We ran r2SCAN on RbBa7Hf8N16 in Amm2 and found that its volume is 18 Å³ per atom.
When Cs$_3$YIr$_2$Te$_6$ in C2/m is calculated with r2SCAN, the volume is 34 Å³ per atom.
When Zr$_3$Sn$_2$B$_4$ in P$\bar{3}$m1 is calculated with r2SCAN, the volume is 15 Å³ per atom.
We ran r2SCAN+rVV10 on NaAgF4 in I4/mcm and found that its volume is 13 Å³ per atom. Experiment gives NaAgF4 (I4/mcm) a volume of 13.50 Å³/atom (diffraction).
When K2SbAsF10 in P1 is calculated with r2SCAN+rVV10, the volume is 15 Å³ per atom.
When HfPtGa in P$\bar{6}$2c is calculated with r2SCAN, the volume is 17 Å³ per atom.
When Sm$_5$Pt$_2$Pb in I4/mcm is calculated with r2SCAN, the volume is 27 Å³ per atom.
We ran r2SCAN on CsSc$_2$S$_3$ in P$\bar{3}$m1 and found that its volume is 23 Å³ per atom.
When LaNiGa$_3$ in Pmma (spin polarization neglected) is calculated with r2SCAN, the volume is 19 Å³ per atom.
When SrPbBi$_2$ in P4/mmm is calculated with r2SCAN+rVV10, the volume is 32 Å³ per atom.
When TmCu3I3Cl3 in P-31m is calculated with r2SCAN, the volume is 30 Å³ per atom.
When KCuIn2S4 in I-42m is calculated with PBEsol, the volume is 25 Å³ per atom.
When W$_2$P in P4/nmm is calculated with LDA, the volume is 14 Å³ per atom.
When Tm$_2$SnS$_4$ in Fd$\bar{3}$m is calculated with r2SCAN+rVV10, the volume is 26 Å³ per atom.
When ReTe$_3$ in Im$\bar{3}$ is calculated with r2SCAN+rVV10, the volume is 27 Å³ per atom.
When Li4Lu5Zr10N20 in C2/m is calculated with PBEsol, the volume is 12 Å³ per atom.
When NiFe$_2$(PO$_4$)$_2$ in P2$_1$/c is calculated with r2SCAN+U, the volume is 11 Å³ per atom.
When Au$_3$TaSe$_4$ in P$\bar{4}$3m is calculated with r2SCAN+rVV10, the volume is 27 Å³ per atom.
We ran r2SCAN+rVV10 on TaSe3 in P21/m and found that its volume is 22 Å³ per atom.
We ran r2SCAN on CsAl$_3$Si$_2$F$_{18}$ in P$\bar{3}$m1 and found that its volume is 18 Å³ per atom.
We ran HSE06 on H-type La$_2$Si$_2$O$_7$ and found that its volume is 13 Å³ per atom. Experimentally, La2Si2O7 (P-1) has a volume of 13.17 Å³/atom (diffraction).
When Cu2HfS3 in P31c is calculated with r2SCAN, the volume is 18 Å³ per atom.
When Hf$_4$TlC$_3$Bi in P2$_1$/m is calculated with PBEsol, the volume is 17 Å³ per atom.
When cubic perovskite RbCuF$_3$ is calculated with r2SCAN, the volume is 14 Å³ per atom.
We ran r2SCAN on TiTa$_{15}$Pt$_{16}$Ga$_{16}$ in I$\bar{4}$3m and found that its volume is 18 Å³ per atom.
We ran r2SCAN on PrRuSi in P4/nmm and found that its volume is 21 Å³ per atom. Experimentally, it has a volume of 20.15 Å³/atom (diffraction).
When Mg2GaSbO6 in R3 is calculated with HSE06, the volume is 10 Å³ per atom.
We ran r2SCAN on Ti9C6Bi2 in P-31m and found that its volume is 14 Å³ per atom.
When Sc$_2$O$_3$ in C2/m is calculated with r2SCAN+rVV10, the volume is 12 Å³ per atom. Experimentally, Sc2O3 (Ia-3) has a volume of 11.92 Å³/atom (diffraction).
We ran B3LYP on Zn8Be8Ge15RuN32 in P-4 and found that its volume is 11 Å³ per atom.
When langasite-type Ba$_3$Zn$_3$(TeO$_6$)(PO$_4$)$_2$ is calculated with r2SCAN+rVV10, the volume is 14 Å³ per atom. When it is measured, the volume is 14.28 Å³/atom (293 K, diffraction).
When Ni$_2$GaSi in P2$_1$ is calculated with r2SCAN, the volume is 12 Å³ per atom.